DFT results

1H-CaAlSi (P-6m2) (+1% biaxial strain in the (0001) plane) was studied in DFT-PBE, where its volume per atom equals 22.7 A^3/atom. Within PET-OMat-S (machine-learned potential), Heusler InNi2Mg (Fm-3m) is found to have a volume per atom of 14.7 A^3/atom. Within PBE+U, SnNiNaO4 (Pmc21) is found to have a ΔE_f of -1.61 eV atom⁻¹. SC16 GaAs (at 2 GPa) was studied in DFT-PBEsol (remark: doubtful; without LO-TO splitting), where its maximum zone-center phonon frequency (no LO-TO splitting) equals 260 cm⁻¹. Measurements on GaAs (F-43m) at ambient pressure find a highest zone-centre phonon of 269.1 cm⁻¹ (polycrystal, 295 K, micro-Raman). Within DFT-r2SCAN, rock-salt AlN is found to have a volume per atom of 8.2 A^3/atom. In experiments on AlN (P63mc), the volume is 10.43 Å³/atom (diffraction). Within MACE-MPA-0 (machine-learned potential), Ni2PI (R-3m) (remark: doubtful: it relaxed to a cell whose proportions differ from the given one's by over 8%) is found to have a lowest Γ-point phonon frequency excluding acoustic modes (imaginary reported as negative) of -46.95 cm⁻¹. ScCuRbN2 (P-4m2) (+3% strain along the [100] axis, no transverse cell relaxation) was studied in DFT-PBEsol, where its density of states within about 0.2 eV of the Fermi energy equals 0.667 states/eV per atom, its maximum local spin moment equals 0.000 μ_B, its strain energy per atom equals 5.405 meV per atom and its uniaxial tensile stress (negative in compression) equals 3.248 GPa. SrKCO3F (P-6m2) was studied in HSE06@PBE, where its calculated minimum direct band gap equals 5.953 eV. Experimentally, it has an optical gap of 6.36 eV (single crystal, UV transmission cut-off wavelength). Ge4S2SeTe (Pm) was studied in rev-vdW-DF2, where its ΔE_f equals -0.25 eV atom⁻¹. MoTi (R-3m) was studied in DFT-PBEsol, where its density of states within about 0.2 eV of the Fermi energy equals 1.235 states/eV per atom, its mean carrier speed at the Fermi energy equals 4.168 10⁵ m/s and its ΔE (vs. Cmmm phase) equals 267.9 meV per atom. VZrSi2 (Pmmm) was studied in DFT-PBE, where its density of states within about 0.2 eV of the Fermi energy equals 0.758 states/eV per atom and its mean carrier speed at the Fermi energy equals 3.624 10⁵ m/s. Within MACE-MPA-0 (machine-learned potential), GaInSc2O6 (R3) (uniaxial [11-20] strain of -0.75%) is found to have a volume per atom of 11.7 A^3/atom. Ag2S (Pn-3m) was studied in DFT-PBEsol, where its ΔE_f equals 0.03 eV atom⁻¹. Measurements on Ag2S (P21/c) find a formation enthalpy of -32 kJ/mol, or -0.11 eV/atom (298 K, thermochemical tables). Within DFT-r2SCAN, Mo3W2Al (Pm) (under biaxial strain of -1% in the (100) plane) is found to have a volume per atom of 15.4 A^3/atom. Within DFT-PBEsol, Ag2CO3 (C2/m) (remark: doubtful: it includes the strain energy of another functional's geometry) is found to have a ΔE_f of -0.64 eV atom⁻¹. As measured, Ag2CO3 (P21/m) has a formation enthalpy of -506.14 kJ/mol (298 K). Within HSE06@PBE, ordered Ta1.5Nb0.5O5 (Amm2) (under biaxial strain of -1.2% in the (001) plane) is found to have a calculated band gap of 4.76 eV. CSiO4 (P-6m2) was studied in DFT-r2SCAN (remark: doubtful), where its harmonic mean of the directional hole effective masses equals 1.915 m_e. PdFe (Pm-3m) was studied in DFT-PBEsol (remark: not the ground state), where its unit-cell parameter a equals 2.999 Å, its D_calc equals 9.992 g cm⁻³ and its ⟨d_NN⟩ equals 2.597 Å. GeSSe (P3m1) was studied in PBE+D3(BJ), where its Voigt–Reuss–Hill shear modulus equals 21.13 GPa, its Young's modulus (Voigt–Reuss–Hill average) equals 53.67 GPa, its C12 equals 44.15 GPa, its C13 equals 17.16 GPa, its C33 equals 32.60 GPa and its C44 equals 11.01 GPa. Within EAM (force field), Al3Ni2Co (C2/m) is found to have an energy relative to the P21/m ordering of 8.630 meV per atom. MnMgTe2 (P-4m2) was studied in DFT-r2SCAN (remark: not the ground state), where its maximum local spin moment equals 4.399 μ_B. ordered Ga0.75Al0.25P (Amm2) (at 3 GPa) was studied in DFT-PBEsol, where its volume per atom equals 19.5 A^3/atom. Within TPSS, hcp Ir (P63/mmc) (-3% biaxial strain in the (0001) plane) is found to have a lowest Γ-point phonon frequency excluding acoustic modes (imaginary reported as negative) of 117.8 cm⁻¹. A sheet of GaSe (+1.2% biaxial strain in its plane) was studied in DFT-PBE, where its E_vac − E_CBM equals 4.22 eV. SnZrTe (P4/nmm) was studied in MACE-MPA-0 (machine-learned potential), where its C44 equals 49.83 GPa, its isotropic Poisson ratio (VRH) equals 0.264, its polycrystalline longitudinal elastic wave velocity v_l equals 4.461 km s⁻¹, its transverse acoustic velocity v_T in polycrystalline form equals 2.525 km s⁻¹ and its Θ_D (elastic) equals 288.1 K. BSb (P4/nmm) was studied in DFT (LDA) (remark: doubtful), where its density of states within about 0.2 eV of the Fermi energy equals 0.342 states/eV per atom and its mean carrier speed at the Fermi energy equals 9.051 10⁵ m/s. Within SevenNet-l3i5 (machine-learned potential), Hf4SO7 (P1) (uniaxial [010] strain of -1%) is found to have a volume per atom of 12.1 A^3/atom. wurtzite AlAs (P63mc) was studied in HSE06@PBE (remark: doubtful: the k-points may have missed a band edge, or a crossing of bands), where its calculated band gap equals 2.41 eV. In experiments on AlAs (F-43m), the band gap is 2.15 eV (300 K). CrTiN2 (R-3m) (at 4.5 GPa) was studied in DFT-PBEsol, where its volume per atom equals 8.7 A^3/atom. Within DFT-PBEsol, Ni6CoFe (P4/mmm) is found to have a ΔE_f of -0.02 eV atom⁻¹. ScSb3Se4Te2 (R3m) was studied in DFT (LDA), where its harmonic mean of the directional hole effective masses equals 0.277 m_e, its Voigt–Reuss–Hill shear modulus equals 25.01 GPa, its Young's modulus (Voigt–Reuss–Hill average) equals 62.48 GPa, its C11 equals 91.82 GPa and its C12 equals 27.21 GPa. Within DFT-PBE, CuCo2 (C2/m) is found to have a density of states within about 0.2 eV of the Fermi energy of 0.879 states/eV per atom, a spin polarisation near the Fermi level of -63.41 % and a maximum local spin moment of 1.615 μ_B.